DFT results

We ran GGA-PBEsol on NiCo2Sn2 (Pmma) and found that its total magnetic moment per atom is 0.13 μ_B/atom.

When trigonal Sn3VS7Se (No. 156) ((0001) biaxial strain, ε = -1%) is calculated with HSE06+D3(BJ), the total magnetic moment per atom is 0.08 μ_B/atom.

We ran PBEsol+SOC on D019 GaFe3 (No. 194) (+2% [0001] uniaxial strain) and found that its total magnetic moment per atom is 1.62 μ_B/atom.

When Ba3FeSn2O9 (P-3m1) (at 10 GPa) is calculated with MS2, the total magnetic moment per atom is 0.27 μ_B/atom.

When tetragonal NiPt9Ta2 (No. 123) is calculated with PBEsol+SOC, the total magnetic moment per atom is 0.06 μ_B/atom.

We ran GGA-PBEsol on tetragonal Pt3V (No. 139) (lattice parameters set to VAg3 values) and found that its total magnetic moment per atom is 0.19 μ_B/atom. Measurements on unstrained Pt3V (I4/mmm) find a saturation moment per atom of 0.025 μB (4.2 K, high-field magnetization to 150 kOe).

We ran PBEsol+SOC on cubic GaFeCr2 (No. 216) (remark: doubtful) and found that its total magnetic moment per atom is 0.24 μ_B/atom.

When tetragonal CrBaS2 (No. 129) (parallel spin alignment) is calculated with HSE, the total magnetic moment per atom is 1.00 μ_B/atom.